First-principles data

1. HfZr2CN2 in P-3m1: AM05 density of states within about 0.4 eV of the Fermi energy 0.290 states/eV per atom
2. antifluorite Be2B in Fm-3m, neutral B vacancy, 48-atom cell, Be-rich: GGA-PBE (remark: doubtful) E_f 0.71 eV
3. hexagonal tungsten mononitride in P6̄m2, no. 187, (112̄0)-oriented surface, 11.5 Å thin film: GGA-PBE ⟨dNN⟩ 2.148 Å, geometric slab thickness excluding atomic radii 9.889 Å, shortest interatomic distance 2.098 Å
4. strontium in Im3̄m, no. 229: PET-OMAD-S (machine-learned potential) bulk elastic modulus 12 GPa [experiment: Sr (Fm-3m): bulk modulus = 11.6 GPa (300 K)]
5. copper monoxide in P4₂/mmc, no. 131, (101)-oriented surface, 5.1 Å thin film: PBE+U density of states within about 0.2 eV of the Fermi energy 0.553 states/eV per atom
6. CaGa₂P₂ in P6₃/mmc, no. 194: GGA-PBEsol (remark: doubtful: it includes the strain energy of another functional's geometry) E_f -0.68 eV per atom
7. InFe₃O₆ in R3, no. 146, In-site Hg, 1 out of 4: GGA-PBEsol (remark: doubtful) substitution energy 3.40 eV
8. tantalum disulphide, neutral S monovacancy in a sheet, 36-atom simulation cell, S-rich chemical potentials: MACE-MPA-0 (machine-learned potential) E_f 2.54 eV
9. copper thiochromite in I4₁/amd, no. 141, neutral O interstitial defect, 28-atom supercell: HSE net μ_spin per cell 20.19 Bohr magnetons, largest atomic spin magnetic moment 2.746 Bohr magnetons
10. EuAg₄Au in Cmmm, no. 65: GGA-PBEsol E_f -0.24 eV per atom
11. Hf₃SSe₅ in P3m1, no. 156: r2SCAN+rVV10 calculated maximum gap around the Fermi energy 0.799 eV, calculated HOMO-LUMO energy gap ΔEHL 0.799 eV
12. ordered AgIn₀.₅Ga₀.₅Se₂ in I4̄, no. 82, (100)-oriented surface, 6.0 Å thin film: PBE+D3 EA 4.70 eV
13. α-cristobalite SiO2 in P41212: rigid-ion Morse (force field) average volume per atom 13.3 Å^3/atom [experiment: volume = 14.36 Å³/atom (301 K, diffraction)]
14. TaPt₃ in Pmmn, no. 59, (100)-oriented surface, 9.1 Å thin film: CHGNet 0.3.0 (machine-learned potential) surface energy 0.81 J m-2
15. ScGe₂SbSe₅ in P3m1, no. 156, two-dimensional crystal, 1L nanosheet: rev-vdW-DF2 (remark: doubtful) hole effective mass (harmonic mean over directions) 0.305 m0
16. ScAl₂N₃ in Immm, no. 71, Al-site B, 1 out of 10: r²SCAN calculated maximum gap around the Fermi energy 1.860 eV, calculated HOMO-LUMO energy gap ΔEHL 1.860 eV